When C (Fd-3m) at ambient pressure is measured, the volume is 5.67 Å³/atom (313 K, diffraction). At the PBEsol level, C [Fd-3m] (at 15 GPa) shows a volume of 5.4 Å³/atom. When Sc (P63/mmc) is measured, the volume is 24.97 Å³/atom (diffraction). At the r²SCAN level, alpha-scandium shows a volume of 24.9 Å³/atom. Measurements on Nb3Sb (Pm-3n) at ambient pressure find a volume of 18.19 Å³/atom (diffraction). According to r²SCAN, A15 Nb3Sb (at 9 GPa) has a volume of 17.6 Å³/atom. Experiment gives Ba (Im-3m) a volume of 62.50 Å³/atom (5 K, diffraction). According to MS2, face-centered cubic elemental barium has a volume of 65.4 Å³/atom. In the lab, TiO2 (I41/amd) shows a volume of 11.36 Å³/atom (diffraction). At the GFN1-xTB (tight binding) level, anatase (titanium(IV) oxide) shows a volume of 10.2 Å³/atom. Measurements on unstrained SiC (F-43m) find a volume of 10.35 Å³/atom (diffraction). According to GFN1-xTB (tight binding), 3C-carborundum (-1% uniaxial strain along [001]) has a volume of 11.2 Å³/atom. At the BLYP level, CdZnSSe [P3m1, No. 156] shows a volume of 26.4 Å³/atom. According to r²SCAN, SnCN2 [R-3m, No. 166] has a volume of 16.2 Å³/atom. According to rev-vdW-DF2, IrCuAl [F-43m, No. 216] has a volume of 15.4 Å³/atom. At the PBE level, GaBP2 [R3m] shows a volume of 16.2 Å³/atom. According to LDA, CaRh2P2 [I4/mmm, No. 139] has a volume of 15.0 Å³/atom. At the PET-OMat-S (machine-learned potential) level, Cd2HgSSe2 [I-4m2, No. 119] shows a volume of 28.9 Å³/atom. When Ca3GeN (Pm-3m) is measured, the volume is 21.53 Å³/atom (diffraction). At the PET-OMat-S (machine-learned potential) level, Ca3GeN [Pm-3m, No. 221] shows a volume of 22.4 Å³/atom. In the lab, unstrained PbSe (Fm-3m) shows a volume of 28.71 Å³/atom (diffraction). At the LDA level, rock-salt lead monoselenide (+1.5% uniaxial strain along [001]) shows a volume of 27.8 Å³/atom. At the MACE-MPA-0 (machine-learned potential) level, TiWGe4 [P4/mmm, No. 123] shows a volume of 15.7 Å³/atom. In experiments on AlN (P63mc) at ambient pressure, the volume is 10.43 Å³/atom (diffraction). At the MEAM (force field) level, wurtzite aluminium nitride [P63mc, No. 186] (at 8 GPa) shows a volume of 10.1 Å³/atom. According to PET-OMAD-S+D3(BJ) (machine-learned potential), GaAlP2 [P3m1, No. 156] (at 4 GPa) has a volume of 18.9 Å³/atom. In the lab, ZrC (Fm-3m) at ambient pressure shows a volume of 12.98 Å³/atom (298 K, diffraction). At the r²SCAN level, rock-salt zirconium(IV) carbide (at 2 GPa) shows a volume of 13.0 Å³/atom. Experiment gives Zr (P63/mmc) a volume of 23.28 Å³/atom (diffraction). At the PBEsol level, α-zirconium [P63/mmc, No. 194] shows a volume of 22.5 Å³/atom. As measured, Au (Fm-3m) at ambient pressure has a volume of 16.96 Å³/atom (diffraction). At the PBEsol level, Au [Fm-3m] (at 6 GPa) shows a volume of 16.5 Å³/atom. According to rSCAN, Al2AsSb [P-4m2, No. 115] (-1% biaxial strain in the (001) plane) has a volume of 25.8 Å³/atom. According to PET-OMat-S (machine-learned potential), AlB3P4 [P-43m, No. 215] has a volume of 14.0 Å³/atom. At the PET-OMat-S (machine-learned potential) level, CaSn [Cmcm] shows a volume of 30.8 Å³/atom. As measured, YNiSb (F-43m) has a volume of 20.96 Å³/atom (diffraction). According to PET-OMat-S (machine-learned potential), half-Heusler YNiSb has a volume of 21.4 Å³/atom. At the PBEsol level, fcc nickel monohydride shows a volume of 6.2 Å³/atom. Measurements on MgAgAs (F-43m) find a volume of 20.25 Å³/atom (diffraction). At the PBEsol level, MgAgAs [F-43m, No. 216] shows a volume of 19.8 Å³/atom. As measured, unstrained LiTiS2 (P-3m1) has a volume of 16.03 Å³/atom (diffraction). At the PET-MAD-S 1.6 (machine-learned potential) level, 1T-LiTiS2 [P-3m1] (-0.8% biaxial strain in the (11-20) plane) shows a volume of 15.6 Å³/atom. At the PBEsol level, YAlN2 [P3m1, No. 156] (at 3 GPa) shows a volume of 13.8 Å³/atom. According to PBEsol, TiNbSi [P3m1] has a volume of 16.8 Å³/atom. In the lab, MoP (P-6m2) at ambient pressure shows a volume of 14.35 Å³/atom (diffraction). At the r²SCAN level, hexagonal molybdenum monophosphide (at 6 GPa) shows a volume of 14.1 Å³/atom. Experimentally, LuBi2O4Cl (P4/mmm) has a volume of 16.18 Å³/atom (diffraction). According to PET-OMAD-S (machine-learned potential), LuBi2O4Cl [P4/mmm, No. 123] has a volume of 16.3 Å³/atom. As measured, unstrained PtS (P42/mmc) has a volume of 18.36 Å³/atom (diffraction). At the optB88-vdW level, platinous sulfide (PtS) [P42/mmc, No. 131] (+0.5% uniaxial strain along [001]) shows a volume of 19.1 Å³/atom.